{"formula": "Sc3GaC", "sg": "Pm-3m", "xc": "PET-MAD-S 1.6 (machine-learned potential)", "mean atomic volume [Å³/atom]": 17.7}
{"formula": "lanthanum oxyiodide", "sg": "P4/nmm", "xc": "PET-MAD-S 1.6+D3(BJ) (machine-learned potential)", "mean atomic volume [Å³/atom]": 25.6, "expt.": "volume = 26.12 Å³/atom (diffraction)"}
{"formula": "aluminum gallium nitride AlGa2N3", "sg": "Cm", "xc": "GGA-PBE", "mean atomic volume [Å³/atom]": 11.5}
{"formula": "ordered Mg0.5Zn0.5O", "sg": "P3m1", "case": "+3% uniaxial strain along [0001]", "xc": "GGA-PBEsol", "mean atomic volume [Å³/atom]": 12.0}